Calculations on VMo3N4 (space group P6_3/mmc) with MACE-MPA-0 (machine-learned potential) yield a C44 of 172.4 GPa and a highest zone-center phonon frequency of the computed cell of 611.2 cm^-1.

With LDA, we obtain for a (010)-oriented surface of Ge2SSe (space group Cm) (7.7 Å film) an ionization potential (IP) of 5.28 eV. In experiments on Ge2SSe (alloy, Pnma), the ionisation energy is 5.6 eV (XPS).

With TPSS, we obtain for neutral V_Hf in HfTa2C3 (space group P-3m1) (24-atom cell, from the pure elements) (remark: doubtful: it includes the strain energy of another functional's geometry) a formation enthalpy of 6.37 eV.

Calculations on a (10-10)-oriented surface of AuCuSn2 (space group P-3m1) (11.0 Å film) with PBE yield an electron work function of 4.36 eV.

With PET-MAD-S 1.6 (machine-learned potential), we obtain for Hf3Rh3Si2Ge (space group P-6) a heat of formation of -1.05 eV per atom.

Calculations on a (100)-oriented surface of Hf3NbN4 (space group C2/m) (10.4 Å film) with r2SCAN yield a density of electronic states g(E) within roughly 0.2 eV on either side of the Fermi level of 0.480 states/eV per atom.

Calculations on a sheet of HfSnSe4 with PBEsol yield a length of lattice vector a of 3.730 angstrom, a unit-cell parameter b of 6.614 angstrom, a mean nearest-neighbor separation of 2.674 angstrom, a vertical distance between the top and bottom atoms of 3.167 angstrom and a mean Sn–neighbor distance (6 nearest neighbors) of 2.716 angstrom.

Calculations on a (110)-oriented surface of fluorite-type strontium fluoride (12.0 Å film) with HSE06@PBE yield a CBM depth below vacuum of 0.74 eV.

Calculations on CdZnTe2 (space group R3m) with PBEsol yield a theoretical band gap Eg of 0.71 eV.

Calculations on a (10-10)-oriented surface of Ge3Si (space group P6_3mc) (10.4 Å film, hydrogen-capped) with r2SCAN+rVV10 yield a CBM depth below vacuum of 3.61 eV.

Calculations on neutral V_S in zirconium silicon sulfide (space group P4/nmm) (24-atom cell) with r2SCAN yield a theoretical HOMO-LUMO energy gap ΔEHL of 0.000 eV.

Calculations on a (100)-oriented surface of Ga3Al2As3Sb2 (space group I-4m2) (4.2 Å film) with PBE yield a theoretical band gap Eg of 1.01 eV.

Calculations on a neutral N vacancy (4-fold site) in GaB2N2As (space group Cm) (36-atom cell) with revPBE+D3(BJ) (remark: doubtful) yield a total magnetization of the cell of 0.986 Bohr magnetons.

With r2SCAN+D3(BJ), we obtain for TiRuO4 (space group Cmmm) (remark: doubtful) a volume per atom of 10.5 Å³ per atom.

Calculations on a (010)-oriented surface of In2GaAlN4 (space group Cm) (6.7 Å film) with BLYP (remark: doubtful: it includes the strain energy of another functional's geometry) yield a surface energy σ of 1.27 J m⁻².

Calculations on neutral V_Fe in gamma-sodium ferrite (32-atom cell, from the pure elements) with r2SCAN (remark: doubtful: it includes the strain energy of another functional's geometry) yield a formation enthalpy of 6.66 eV.

Calculations on a (11-20)-oriented surface of SrGaAl2Si (space group P-3m1) (4.2 Å film) with r2SCAN yield an electron work function of 3.81 eV.

With SevenNet-l3i5 (machine-learned potential), we obtain for HZO (space group Pc) a heat of formation of -3.42 eV per atom.

With PBE+D3(BJ), we obtain for BiScSe2Te (space group R3m) a theoretical band gap Eg of 0.72 eV.

Calculations on a (10-10) film of titanium monosulfide (about 8 Å thick, with Te for the outermost S) with RPBE yield a density of electronic states g(E) within roughly 0.2 eV on either side of the Fermi level of 0.939 states/eV per atom, a spin polarization around the Fermi energy of 22.19 % and a maximum atom-resolved spin moment of 0.529 Bohr magnetons.

With HSE06@PBE, we obtain for a (11-20)-oriented surface of GaAlP2 (space group R3m) (5.8 Å film) an ionization potential (IP) of 6.01 eV.

With LDA, we obtain for a (111) film of tantalum (about 10 Å thick) a theoretical band gap Eg of 0.00 eV.

Calculations on Ga5Al3N3Sb4As (space group P3m1) with PBE+D2 (remark: doubtful: it includes the strain energy of another functional's geometry) yield a formation energy referenced to the P3m1 phases of Ga5Al3N3As5 and Ga5Al3N3Sb5 of 9.094 meV per atom.

With LDA, we obtain for a (11-20)-oriented surface of GaAlPSb (space group R3m) (4.1 Å film) an ionization potential (IP) of 5.62 eV.

Calculations on Ni3Fe (space group I4/mmm) with PBEsol yield a magnetic moment per atom of 1.14 μ_B/atom. In the lab, Ni3Fe (Cu3Au type, Pm-3m) shows a saturation moment per atom of 1.2 μB (ordered, approximate).

Calculations on Fe3NiB4 (space group Pm) with PET-OMat-S (machine-learned potential) yield a volume per atom of 7.9 Å³ per atom.

Calculations on a sheet of Bi3SbTeSe5 with HSE06 yield a theoretical band gap Eg of 1.21 eV.

With PBEsol, we obtain for Li11Mg (space group P-6m2) a density of electronic states g(E) within roughly 0.4 eV on either side of the Fermi level of 0.448 states/eV per atom.

With PBEsol, we obtain for orthorhombic dimolybdenum carbide a heat of formation of -0.21 eV per atom. Experiment gives Mo2C (Pbcn) a formation enthalpy of -52.3 kJ/mol (orthorhombic, 298 K).

With PBEsol, we obtain for SiGeO4 (space group C2221) a crystal density of 3.151 g/cm3, a mean nearest-neighbor separation of 1.660 angstrom, a length of lattice vector a of 7.042 angstrom, a unit-cell parameter b of 7.047 angstrom, a lattice parameter c of 6.996 angstrom and a mean Si–neighbor distance (4 nearest neighbors) of 1.641 angstrom.

With HSE06, we obtain for ZrSnS4 (space group P2/m) a theoretical Eg^dir of 1.476 eV.

Calculations on a (010)-oriented surface of Hf4CN3 (space group C2/m) (4.8 Å film) with PBEsol yield a surface energy σ of 3.44 J m⁻².